{"formula": "PdBi2", "sg": "I4/mmm", "case": "compare: structure", "xc": "GGA-PBE", "DFT-PBE atomic volume [Å3/atom]": 25.49, "formation energy (DFT-PBE) [eV atom⁻¹]": -0.211, "experiment": "volume = 24.46 Å³/atom (diffraction)"}
{"formula": "BaIn2Te4", "sg": "Cccm", "case": "compare: elements", "xc": "GGA-PBE", "DFT-PBE atomic volume [Å3/atom]": 39.57, "formation energy (DFT-PBE) [eV atom⁻¹]": -0.793}